| Formula | Space group | Case | Method | Remark | Result | measured |
|---|---|---|---|---|---|---|
| MgPbSSe | No. 12 | - | WC | doubtful: it includes the strain energy of another functional's geometry | formation enthalpy -0.8 eV/atom | - |
| CoCu4Sn | F-43m | - | HSE | not the ground state | D(E) averaged from about 0.2 eV below to about 0.2 eV above E_F 0.363 states/eV per atom; spin polarization near the Fermi level -9.03 %; isotropic shear modulus μ (Hill approximation) 35.74 GPa; E_Hill 96.59 GPa; C11 153.0 GPa; C12 85.95 GPa | - |
| CNbSnV | No. 187 | - | r²SCAN+SOC | - | formation enthalpy -0.4 eV/atom | - |
| chalcopyrite BCuS2 | - | -1% [110] uniaxial strain | GGA-PBEsol | without LO-TO splitting | highest optical phonon frequency at Γ 665 cm^-1 | - |
| Be5Ti | No. 191 | constrained to the Be5Zr lattice | r²SCAN | - | mean nearest-neighbour distance 2.252 Å; mean bond length between the Ti site and its 18 nearest neighbours 2.788 Å | - |
| B4InN5 | No. 44 | - | PET-OMAD-S (machine-learned potential) | without LO-TO splitting | highest optical phonon frequency at Γ 1110 cm^-1 | - |
| MgSe5Sn4 | No. 166 | - | LDA+SOC | - | D(E) averaged from about 0.2 eV below to about 0.2 eV above E_F 0.036 states/eV per atom | - |
| GeNb3Ta2 | No. 166 | - | MACE-MPA-0 (machine-learned potential) | - | cell volume per atom 18 A^3/atom | - |
| Au5ScSi | No. 123 | - | SOGGA | - | D(E) averaged from about 0.2 eV below to about 0.2 eV above E_F 0.459 states/eV per atom | - |
| Cd5Mg2STe6 | No. 160 | (0001) biaxial strain, ε = +2.4% | PET-MAD-S 1.6 (machine-learned potential) | - | cell volume per atom 34 A^3/atom | - |
| CaCl2Cs2I2 | No. 139 | +3% [100] uniaxial strain | r²SCAN | without LO-TO splitting | highest optical phonon frequency at Γ 252 cm^-1 | - |
| Co2GaGe2 | No. 164 | - | DFT-LDA | - | cell volume per atom 13 A^3/atom | - |
| InGa2PSb2 | P3m1 | at 6 GPa | DFT-LDA | - | D(E) averaged from about 0.2 eV below to about 0.2 eV above E_F 0.089 states/eV per atom | - |
| ordered Cs0.5K0.5LiTe | No. 164 | - | HSE | - | calculated E_g^dir 3.314 eV | - |
| CuZnZr2 | No. 123 | - | SevenNet-0 (machine-learned potential) | doubtful: it relaxed to a cell whose proportions differ from the given one's by over 8% | bulk elastic modulus 114 GPa | - |
| AsLiSSe | No. 6 | - | HSE | - | formation enthalpy -0.6 eV/atom | - |
| Ti4ZnC2Sb | P-6m2 | - | GGA-PBEsol | - | frequency of the lowest Γ-point optical mode (negative values denote imaginary frequencies) 83.28 cm^-1; ab-plane electron-phonon resistivity at room temperature 23.59 μΩ·cm; ρ_ph(300 K) along c 150.1 μΩ·cm; λ 0.429; 300 K electron mean free path 5.120 nm | - |
| ordered MgBr0.5I1.5 | No. 6 | +3% [010] uniaxial strain, lateral dimensions fixed | r²SCAN+D3(BJ) | - | ΔE vs. the undeformed cell 4.435 meV/atom; stress along the uniaxial loading direction (positive for tension) 1.394 GPa | - |
| InGaAl4Te6 | Cm | - | rVV10 | - | CBM effective mass 0.19 m₀ | - |
| In4As2PSb | I-4 | - | GFN1-xTB (tight binding) | without LO-TO splitting | highest optical phonon frequency at Γ 317 cm^-1 | - |
| Co3Pt2Rh | No. 10 | - | r²SCAN | without LO-TO splitting | highest optical phonon frequency at Γ 245 cm^-1 | - |
| O8Sr3V2 | No. 166 | (10-10) biaxial strain, ε = +3% | optB88-vdW | - | calculated E_g^dir 3.806 eV | unstrained O8Sr3V2 (R-3m): optical gap = 3.75 eV (powder, diffuse reflectance edge) |
| ScZrRhCu | F-43m | +1.5% biaxial strain in the (001) plane | r²SCAN | - | calculated density 7.223 g/cm^3; mean nearest-neighbour distance 2.828 Å; shortest bond length from Cu to its first coordination sphere 2.828 Å; longest Cu–X distance (X = first-shell neighbor) 2.828 Å; (001) out-of-plane strain -1.782 % | - |
| Rb2AlGaSiGe | Cm | - | HSE | - | calculated E_gap 0.6 eV | - |